| compound | symmetry | case | theory | remark | largest atomic spin magnetic moment [μB] | measured |
|---|---|---|---|---|---|---|
| Gd3AlO6 | Cmc2_1, no. 36 | - | MS-PBEl | - | 6.817 | - |
| double perovskite Ca2MnWO6 | - | - | r2SCAN+rVV10 | not the ground state | 4.263 | ordered moment = 4.91 μB (for Mn, 1.9 K, neutron powder diffraction) |
| BaCu3O4 | Cmmm | - | r2SCAN meta-GGA | - | 0.567 | - |
| Tl2RuCl2Br4 | C2/m, no. 12 | (0 0 1) surface, 11.7 Å thick layer | HISS | - | 1.620 | - |
| K2MnCl4Br2 | I4/mmm | (101) surface, 17.0 Å film | r2SCAN meta-GGA | - | 3.070 | - |
| Ca2NiWO6 | P2_1/c, no. 14 | - | DFT (PBEsol) | - | 1.556 | ordered moment = 1.94 μB (for Ni, at 10 K, by neutron diffraction, on a powder) |
| Hf3Zr2VN6 | P4mm, no. 99 | - | HSE06 hybrid DFT | not the ground state | 2.109 | - |
| LaCrSe3 | Pnma, no. 62 | (0 1 0) surface, 7.9 Å thick layer | HSE06 hybrid DFT | - | 3.097 | - |
| La2FeCoSn2N2 | P-4m2, no. 115 | - | HSE06 hybrid DFT | - | 2.847 | - |
| ScZrRuCo | P4mm, no. 99 | (1 1 0) surface, 4.5 Å thick layer | HSE06 hybrid DFT | doubtful | 1.745 | - |
| MoO2 | Fm-3m | (111) surface, 8.5 Å film | DFT (PBEsol) | - | 1.386 | - |
| Na16SbSe15 | P3m1, no. 156 | - | r2SCAN+rVV10 | - | 0.278 | - |
| Co2CuAl3 | P4/mmm, no. 123 | (1 1 0) surface, 6.0 Å thick layer | r2SCAN meta-GGA | doubtful | 1.261 | - |
| Ag2MnCr2S6 | C2/m | (010) surface, 10.2 Å film | HSE06 hybrid DFT | - | 3.564 | - |
| CaNiPt3O8 | R-3m, no. 166 | - | BEEF-vdW | - | 1.585 | - |
| Ca3RhFeO6 | R-3c, no. 167 | - | DFT (PBEsol) | - | 3.764 | - |
| YFeF6 | C2/m | sheet, 1 layer | HSE06 hybrid DFT | - | 4.273 | - |
| copper(II) tetracyanoborate | - | sheet | optPBE-vdW | - | 0.684 | - |
| ordered W0.4Mo0.6S0.4Se1.6 | - | Al substitutional on Mo (Al_Mo) (site 3 of 3) in a sheet, substituted fraction x = 1/6 | DFT (PBEsol) | - | 0.361 | - |
| Mg3BN3 | P63/mmc | Cr substituting for B, 1 in 8 | DSH | doubtful: the result may have an error that comes from the set-up or the analysis | 2.464 | - |
| MgCrP2O7 | C2, no. 5 | - | GAM | - | 3.781 | - |
| CrAsSe | P213 | (001) surface, 12.1 Å film | HSE12 | - | 3.230 | - |
| MnRh2S4 | I41/amd | - | BEEF-vdW | - | 4.015 | - |
| hexagonal WO3 | P6/mmm | Mn substituting for W, 16.7% Mn | r2SCAN meta-GGA | - | 2.324 | - |
| CuSiO3 | Pmma | - | DFT-LDA | not the ground state | 0.621 | - |
| KMnF2Cl2 | C2/m | - | r2SCAN meta-GGA | not the ground state | 3.353 | - |
| ilmenite-type CuVO3 | R-3, no. 148 | Sb substitutional on Cu (Sb_Cu), substituted fraction x = 1/8 | r2SCAN meta-GGA | doubtful: two programs disagree under PBEsol | 1.118 | - |
| rutile tin dioxide | - | Ru substitutional on Sn (Ru_Sn), substituted fraction x = 1/8 | r2SCAN meta-GGA | doubtful | 1.311 | - |
| K2MnI5Cl | I4mm, no. 107 | - | DFT-LDA | - | 3.147 | - |
| BaFe2B2O7 | R32 | - | DFT (PBEsol) | not the ground state | 3.681 | - |
| MnNiF6 | R-3, no. 148 | (11-20) surface, 9.9 Å thick layer | DFT (PBEsol) | - | 2.648 | - |
| MnC2O6 | R-3, no. 148 | sheet, 4 layers thick | HISS | - | 2.842 | - |